Simulation summary

Task: estimate the HSE06 result for Pt$_{5}$In [C2/m] (remark: doubtful: it includes the strain energy of another functional's geometry).
Answer: formation energy -0.33 eV/atom

Q: What does PBEsol give for Mg$_{3}$Ga$_{13}$ [Amm2] (remark: doubtful)?
A: The density of states N(E) averaged over approximately E$_{F}$ ± 0.4 eV is 0.416 states/eV per atom.

Q: What does BLYP give for the (100) surface of Pb2SeTe [I41/amd] (6.3 Å film) (remark: doubtful: it includes the strain energy of another functional's geometry)?
A: The specific surface energy is 0.02 J/m^2.

Task: estimate the r2SCAN result for SrCaIrPtSn$_{4}$ [Amm2].
Answer: polycrystalline transverse sound velocity 1.977 km s⁻¹ and elastic-constant Debye temperature T$_{D}$ 228.7 K

Q: What does PBEsol give for As at the Te position in KTlTe$_{2}$ [I4/mcm] (1-in-16 replacement)?
A: The total magnetization of the cell is 1 Bohr magnetons and the maximum local spin moment is 0.385 Bohr magnetons.

Q: What does HSE06 give for La$_{6}$In$_{2}$N [Fm$\bar{3}$m]?
A: The density of states N(E) averaged over approximately E$_{F}$ ± 0.4 eV is 0.699 states/eV per atom.

Task: estimate the r2SCAN+rVV10 result for Ti$_{2}$NbNi$_{3}$Cu$_{3}$Al$_{3}$ [Imm2].
Answer: formation energy -0.45 eV/atom

Task: estimate the HSE06 result for a neutral Pt monovacancy (next to 2 Ag and 8 Pt) in Pt$_{8}$Ag [I4/mmm] (27-atom host supercell).
Answer: density of states N(E) averaged over approximately E$_{F}$ ± 0.4 eV 0.764 states/eV per atom

Q: What does r2SCAN+SOC give for the (110) surface of Zr2NbBi [P4/mmm] (10.4 Å film)?
A: The vacuum work function is 4.07 eV.

Q: What does r2SCAN give for a (110)-oriented Sr$_{2}$Zr$_{3}$O$_{8}$ surface [C2/m] (slab thickness = 16.9 Å)?
A: The ionization potential (IP) is 5.81 eV.

Task: estimate the HSE06 result for Sb at the Ge position in SrPdAgGe$_{2}$ [I$\bar{4}$m2] (1-in-10 replacement).
Answer: ΔE$_{sub}$ -0.45 eV

Task: estimate the PBEsol result for a neutral Al monovacancy (site 2 of 2) in ScZr$_{12}$Al$_{3}$ [P4/mmm] (32-atom host supercell).
Answer: density of states N(E) averaged over approximately E$_{F}$ ± 0.4 eV 1.093 states/eV per atom

Q: What does r2SCAN give for zeta′-Au$_{5}$Sn (remark: doubtful: the k-mesh, or the interpolation on it, may be too coarse)?
A: The a-axis lattice constant is 5.104 Å and the c-axis length is 14.66 Å.
In experiments on it, a = 5.092, c = 14.333 Å (diffraction).

Task: estimate the AM05 result for Hf$_{2}$TiNi$_{4}$Si$_{4}$ [Immm].
Answer: density of states N(E) averaged over approximately E$_{F}$ ± 0.4 eV 0.433 states/eV per atom

Task: estimate the r2SCAN+D3(BJ) result for AsO2 [Pnma].
Answer: average volume per atom 13.5 A^3/atom
As measured, it has a volume of 13.63 Å³/atom (diffraction).

Q: What does HISS give for the (110) surface of Ta5Pd [P4/mmm] (9.3 Å film)?
A: The vacuum work function is 4.75 eV.

Task: estimate the r2SCAN result for AlGaS$_{3}$ [Cc].
Answer: directional harmonic mean hole mass ⟨1/m$_{h}$*⟩⁻¹ 0.775 m0, Voigt–Reuss–Hill shear modulus 21.82 GPa, Young's modulus E in the Hill approximation 53.95 GPa, energy relative to the composition-weighted average of Ga$_{2}$S$_{3}$ and Al$_{2}$S$_{3}$ in their I41md forms 2.714 meV/atom, Poisson's ratio (Voigt–Reuss–Hill average) 0.236 and speed of sound (longitudinal, polycrystalline) 4.880 km s⁻¹

Task: estimate the r2SCAN result for a (110)-oriented Au$_{3}$Sn$_{2}$Bi$_{2}$ surface [C2/m] (slab thickness = 12.1 Å).
Answer: specific surface energy 0.60 J/m^2

Q: What does HISS give for a (100)-oriented beta-RbCrCl$_{3}$ surface (slab thickness = 12.0 Å) (remark: not the ground state; doubtful: it includes the strain energy of another functional's geometry)?
A: The specific surface energy is 0.11 J/m^2.

Q: What does r2SCAN+D3(BJ) give for Sb at the Bi position in tetradymite-type Bi$_{2}$Te$_{2}$Se [R$\bar{3}$m] (1-in-14 replacement)?
A: The calculated maximum gap around the Fermi energy is 0.553 eV and the calculated HOMO-LUMO gap is 0.553 eV.
Experimentally, Bi2Te2Se (R-3m) has a band gap of 0.3 eV (n-type).

Q: What does r2SCAN give for HfNH [F$\bar{4}$3m]?
A: The average volume per atom is 10.0 A^3/atom.

Task: estimate the LDA result for a (010)-oriented CaCuIn$_{2}$ surface [Cmcm] (slab thickness = 10.6 Å).
Answer: density of states N(E) averaged over approximately E$_{F}$ ± 0.2 eV 0.357 states/eV per atom

Task: estimate the HSE06 result for Al2AsSb [Pmm2].
Answer: calculated maximum gap around the Fermi energy 1.212 eV and calculated HOMO-LUMO gap 1.212 eV

Task: estimate the HSE06 result for the (100) surface of V5Al3 [I4/mmm] (9.1 Å film).
Answer: calculated VBM–CBM gap 0.00 eV

Q: What does TM give for a (110)-oriented SrPtAs surface [I4$_{1}$md] (slab thickness = 13.6 Å)?
A: The density of states N(E) averaged over approximately E$_{F}$ ± 0.2 eV is 0.477 states/eV per atom.

Task: estimate the r2SCAN result for a neutral Se vacancy (site 3 of 3) in Ag2FeGeSe4 [Pmn21] (32-atom cell, from the pure elements) (remark: doubtful: it includes the strain energy of another functional's geometry).
Answer: E$_{form}$ 2.02 eV

Q: What does MN12-SX give for Cs6GaBAs4 [C2]?
A: The calculated VBM–CBM gap is 1.25 eV.

Task: estimate the HSE06 result for the (001) surface of Ca2RhN2 [I4/mmm] (6.1 Å film).
Answer: vacuum work function 2.32 eV

Q: What does r2SCAN-L give for the neutral He interstitial in NiAu$_{4}$Ag [P4/mmm] (24-atom host supercell)?
A: The density of states N(E) averaged over approximately E$_{F}$ ± 0.4 eV is 0.597 states/eV per atom.

Q: What does PET-OMat-S (machine-learned potential) give for ZrW2 [P63/mmc]?
A: The bulk modulus K is 198 GPa.

Q: What does r2SCAN+D3(BJ) give for a neutral In monovacancy (site 4 of 4) in ordered InSe$_{0.75}$S$_{0.25}$ [R3m] (32-site supercell, all Δμ = 0 relative to the elemental phases)?
A: The E$_{form}$ is 2.79 eV.

Q: What does rVV10 give for a sheet of Ge$_{4}$SSe$_{2}$Te [Pm] (3L)?
A: The cleavage energy E$_{cl}$ is 0.52 J/m^2.